First-principles data

Within r²SCAN, Ca₃Mg₂As₂S₂ (space group R3̄m) is found to have a magnetic moment of 0.00 μ_B/atom.
BeAl2SiP4 (space group I-4) was studied in r²SCAN, where its V/N equals 18.6 Å³/atom.
half-Heusler MnNiSb (space group F-43m) was studied in r²SCAN, where its magnetic moment equals 1.35 μ_B/atom. Measurements on MnNiSb (F-43m) find a saturation moment per atom of 1.317 μB (half-Heusler, MgAgAs-type C1b, single crystal, 2 K, SQUID-VSM magnetometry).
Within r²SCAN, BaGe₂NbN₅ (space group P2₁/c) is found to have a mass per unit volume of 5.30 g/cm^3, a decomposition energy (negative if stable) of 8 meV per atom and a cohesive energy of 5.17 eV/atom.